## Sc4Ge7Cl [Cmcm]
PBEsol results
volume: 18.0 Å³/atom

## rock-salt barium telluride [Fm-3m]
r2SCAN+rVV10 results
volume: 43.2 Å³/atom
experimental value: volume = 42.62 Å³/atom (diffraction)

## PbBiAl2O5F [P42/m]
r2SCAN results
volume: 12.9 Å³/atom

## MgP2 [P41212]
r2SCAN results
volume: 23.1 Å³/atom

## CaCuF4 [I4/mcm]
r2SCAN+U results
volume: 12.4 Å³/atom
experimental value: volume = 12.43 Å³/atom (diffraction)

## CsNbHg6P13 [P-3]
r2SCAN+rVV10 results
volume: 23.7 Å³/atom

## Zr2TaSi2 [Immm]
r2SCAN results
volume: 18.0 Å³/atom

## CdSnSe2 [Pnma]
PBEsol results
volume: 27.1 Å³/atom